With r²SCAN, we obtain for ScAsS(100) surface (P4/nmm) (t$_{film}$ = 7.3 Å) an IP of 5.11 eV.
Calculations on ordered Zr$_{0.5}$Ti$_{0.5}$N(10$\bar{1}$0) surface (P$\bar{3}$m1) (t$_{film}$ = 9.0 Å) with r²SCAN yield an avg. NN distance r$_{NN}$ of 2.065 Å, a film thickness (nucleus to nucleus) of 8.133 Å and a shortest nearest-neighbor distance of 1.911 Å.
With HSE03, we obtain for Pt substituting for Co in Ru2IrCo (P-6m2) (12.5% Pt) (remark: doubtful) a max. atomic spin moment m$_{s}$ of 2.227 μ_B.
With HSE, we obtain for FeSc$_{3}$C$_{4}$(100) surface (Immm) (t$_{film}$ = 5.0 Å) a total magnetic moment per atom of 0.48 μB per atom.
With r2SCAN+rVV10, we obtain for the (110) surface of AgIn5 (P4/mmm) (9.2 Å film) (remark: doubtful) a N(E) within ~0.2 eV of E$_{F}$ of 0.416 states/eV per atom.
In the lab, HfO2 (P21/c) shows a volume of 11.53 Å³/atom (diffraction). With r²SCAN, we obtain for cotunnite HfO$_{2}$ (Pnma) a volume of 9.8 Å³/atom.
With AM05, we obtain for a neutral In vacancy (site 3 of 3) in In6AlSb7 (Imm2) (28-atom cell, from the pure elements) (remark: doubtful: it includes the strain energy of another functional's geometry) a formation energy E$_{f}$ of 2.41 eV.
With r²SCAN, we obtain for Zr$_{2}$Hf$_{2}$SiC$_{2}$ (Cmcm) a bulk modulus B of 176 GPa.
Calculations on a neutral O interstitial in Ti6TaAlC4 (P-6m2) (48-atom cell, from the pure elements) with HSE (remark: doubtful: it includes the strain energy of another functional's geometry) yield a formation energy E$_{f}$ of -5.15 eV.
Calculations on Au$_{3}$CuBa$_{4}$As$_{4}$ (Imm2) with GGA-PBEsol yield a mixing enthalpy with respect to P63/mmc BaCuAs and P63/mmc BaAuAs of 5.651 meV per atom.
Calculations on a two-dimensional crystal of HgCa$_{2}$I$_{4}$ (R$\bar{3}$m) (thickness of 2 layers) with HSE yield a CBM depth below vacuum of 2.50 eV.
Calculations on ordered Hf$_{1.5}$Zr$_{2.5}$C$_{2}$SO (Pm) with GGA-PBEsol yield a N(E) within ~0.4 eV of E$_{F}$ of 0.287 states/eV per atom and a mixing enthalpy with respect to R$\bar{3}$m Zr$_{4}$C$_{2}$SO and R$\bar{3}$m Hf$_{4}$C$_{2}$SO of -2.407 meV per atom.
Calculations on a neutral Ta-on-Li antisite in LiTaIrAl (F-43m) (32-atom cell) with DD-r2SCANH (remark: doubtful) yield a total spin magnetic moment of the cell of 2 μ_B.
With r²SCAN, we obtain for AlFeLa$_{2}$O$_{6}$ (R$\bar{3}$) (remark: not the ground state) a max. atomic spin moment m$_{s}$ of 4.043 μ_B.
Calculations on a film, in (001) orientation, of Nb$_{8}$TaTi$_{2}$ (thickness ≈ 12 Å, indices referred to the ordered cell, V substituted for the outermost Nb) with GGA-PBEsol yield a total magnetic moment per atom of 0.11 μB per atom.
Calculations on O$_{N}$ in GaZr$_{4}$PN$_{2}$ (P$\bar{6}$m2) (substituted fraction x = 1/8) with r2SCAN-L yield a N(E) within ~0.4 eV of E$_{F}$ of 0.344 states/eV per atom.
With PBEsol+DMFT, we obtain for MoCuO$_{4}$-III (remark: not the ground state) a largest paramagnetic-state d-shell local moment at long times of 0.901 μ_B and a largest unscreened (instantaneous) d-shell local moment of 0.971 μ_B.
Calculations on the (110) surface of Y2V2O7 (C2/m) (16.0 Å film) with r2SCAN+D3(BJ) yield a theoretical electronic band gap of 0.43 eV.
With vdW-DF-cx, we obtain for VAl$_{2}$O$_{5}$(010) surface (Cmcm) (t$_{film}$ = 9.3 Å) a total magnetic moment per atom of 0.12 μB per atom.
Calculations on TiTaRuAl5 (P4/mmm) with TPSS yield a volume of 15.3 Å³/atom.
Calculations on Zn at the B position (next to 4 N) in orthorhombic B5N3P2 (Imm2, No. 44) (sublattice concentration 1/35) with AM05 yield a theoretical highest occupied to lowest unoccupied eigenvalue gap of 0.000 eV.
With HSEsol, we obtain for ScTiSnN (P63mc) a theoretical electronic band gap of 0.00 eV.
With vdW-DF2, we obtain for NiCoFe$_{2}$(110) surface (Pmmm) (t$_{film}$ = 6.1 Å) a total magnetic moment per atom of 1.91 μB per atom.
Calculations on SnTi$_{4}$N$_{2}$O (P$\bar{6}$m2) with r²SCAN yield a volume of 12.0 Å³/atom.
With HSE, we obtain for a two-dimensional crystal of ordered SnS$_{0.5}$Se$_{1.5}$ (P2/m) (1 monolayer) a theoretical E$_{g}$ (direct) of 1.700 eV.
With DFT-LDA, we obtain for Cd$_{Te}$[0] in Cd$_{3}$S$_{2}$Te (P6$_{3}$mc) (48-atom host supercell) a max. atomic spin moment m$_{s}$ of 0.000 μ_B.
With PBEsol+D3(BJ), we obtain for the (100) surface of Na5InO4 (Pmmn) (11.0 Å film) a theoretical E$_{g}$ (direct) of 1.459 eV.
Calculations on PtCoLa$_{2}$O$_{6}$(010) surface (P2$_{1}$/c) (t$_{film}$ = 11.6 Å) with r²SCAN yield a max. atomic spin moment m$_{s}$ of 2.763 μ_B.
With WC, we obtain for Hf$_{3}$Te (P1) a N(E) within ~0.4 eV of E$_{F}$ of 0.685 states/eV per atom.
With N12, we obtain for NaCuP6O16 (C2/m) a theoretical electronic band gap of 2.86 eV.
With r²SCAN, we obtain for NiTaGe(010) surface (Pnma) (t$_{film}$ = 7.5 Å) a theoretical electronic band gap of 0.00 eV.
Calculations on HgCd$_{2}$S$_{2}$Se (Cmc2$_{1}$) with Stillinger-Weber (force field) yield a volume of 25.9 Å³/atom.